* RbAuC2N2 (R-3), on the lattice of KAuC2N2: DFT (PBE) average nearest-neighbor distance 1.596 angstrom, mean distance between the rubidium site and the 6 closest atoms 2.941 angstrom
* hafnium tin sulfide HfSn₂S₆, 2D form: HSE03 calculated smallest valence-to-conduction band gap at the same k-point 2.135 eV
* strontium zirconium manganese oxide Sr₂ZrMnO₆ (P4/mmm, No. 123): DFT (PBEsol) (remark: not the ground state; doubtful) DOS within ~0.2 eV of E_F 0.217 states/eV per atom, spin polarization ratio near the Fermi energy 80.06 %
* IrCS4 (P21/c), -0.75% uniaxial strain along [100]: DFT (PBEsol) DOS within ~0.4 eV of E_F 0.135 states/eV per atom, E_strain 0.466 meV per atom, σ (uniaxial, tension positive) -0.996 GPa
* titanium tantalum oxide TiTaO₄ (I4̄m2, No. 119), uniaxial strain ∥ [100]: +2%: DFT (PBE) DOS within ~0.2 eV of E_F 0.587 states/eV per atom, spin polarization ratio near the Fermi energy 84.47 %, largest atomic spin magnetic moment 0.635 μ_B, E_strain 0.604 meV per atom, σ (uniaxial, tension positive) 1.995 GPa
* Hf3Zr3N4O6 (Cm), +2.25% shear strain between [001] and [100]: DFT (PBEsol) (remark: doubtful) m_h* (harmonic average over directions) 1.359 m₀
* zinc-blende GaAs (F4̄3m, No. 216), external pressure of 3 GPa: GW (G0W0 from PBE) calculated electronic band gap 1.35 eV; vs experiment: GaAs (zincblende, F-43m) at ambient pressure: band gap = 1.42 eV (300 K, spectroscopic ellipsometry)
* nickel aluminum silicide Ni₇Al₂Si₂ (P6̄m2, No. 187): PET-OMat-S (machine-learned potential) modulus of rigidity (Hill average) 62.98 GPa, polycrystalline Young's modulus (Hill) 168.3 GPa, second-order elastic constant C11 286.7 GPa, second-order elastic constant C12 176.5 GPa, second-order elastic constant C13 84.13 GPa, second-order elastic constant C33 286.8 GPa
* delafossite PtCoO₂, uniaxial strain ∥ [0001]: +3%: DFT (PBEsol) (remark: doubtful) DOS within ~0.2 eV of E_F 0.214 states/eV per atom
* intermetallic PtAu (P6̄m2, No. 187), uniaxial strain ∥ [0001]: -1%: WC calculated electronic band gap 0.00 eV; vs experiment: unstrained Au0.5Pt0.5 (alloy): band gap = 0 eV (metallic, no gap)
* indium gallium aluminum oxide In₂GaAlO₆ (R3, No. 146): vdW-DF-cx m_h* (harmonic average over directions) 1.665 m₀
* Ti₄Nb₂C₃N₃ (Pm, No. 6), (001)-plane biaxial strain: +1.6%, cell clamped out of plane: DFT (r2SCAN) average nearest-neighbor distance 2.168 angstrom, shortest center-to-vertex distance in the C coordination polyhedron 2.138 angstrom, first-shell C bond distance (max.) 2.212 angstrom
* Ge₇C (P3m1, No. 156), +0.8% equibiaxial strain in (0001): GFN1-xTB (tight binding) volume 21.7 Å³ per atom
* intermetallic Pt₃Zn₃Sn₂ (Pmm2, No. 25): DFT (PBEsol) DOS within ~0.2 eV of E_F 0.297 states/eV per atom
* titanium vanadium silicide TiVSi₄ (Amm2, No. 38), uniaxial strain ∥ [001]: -3%: DFT (PBE) volume 13.6 Å³ per atom
* MoSSe, 2D form, uniaxial strain of -1.5% in the sheet plane, transverse to the shortest primitive vector: MACE-MPA-0 (machine-learned potential) E_strain 2.920 meV per atom, uniaxial stress as force per unit width (positive for tension) -2.052 N/m
* tantalum sulfide TaS₂, 2D form: DFT (r2SCAN) DOS within ~0.2 eV of E_F 0.731 states/eV per atom, in-plane ⟨Y_2D⟩ 112.2 N/m
* LiZnAuSn (F-43m): optB88-vdW (remark: doubtful) mean carrier speed at the Fermi energy 10.45 10⁵ m/s
* rubidium indium copper chloride Rb₂InCuCl₆ (Fm3̄m, No. 225), -1.2% equibiaxial strain in (001): DFT (PBEsol) DOS within ~0.2 eV of E_F 0.113 states/eV per atom, E_strain 0.934 meV per atom, mean in-plane stress σ_∥ (positive = tensile) -0.568 GPa
* GeZnO2 (P21/m): DFT-LDA (remark: doubtful: it includes the strain energy of another functional's geometry) enthalpy of formation -1.39 eV per atom
* cadmium mercury telluride CdHgTe₂ (P4/mmm, No. 123): LAK calculated electronic band gap 0.00 eV
* Ga2SbAs (P3m1): PET-OMat-S (machine-learned potential) frequency of the lowest Γ-point optical mode (negative values denote imaginary frequencies) 44.91 cm^-1
* strontium lead ruthenium oxide SrPbRu₂O₆ (I4̄2m, No. 121), +0.5% equibiaxial strain in (110): DFT (PBEsol) net magnetization 0.31 μ_B/atom
* iron cobalt nickel boride FeCoNi₂B₂ (Fmm2, No. 42): DFT (PBE) lattice constant a 4.207 angstrom, lattice parameter b 7.165 angstrom, c 7.044 angstrom, D_calc 7.939 g cm⁻³, average nearest-neighbor distance 2.130 angstrom, shortest center-to-vertex distance in the B coordination polyhedron 2.103 angstrom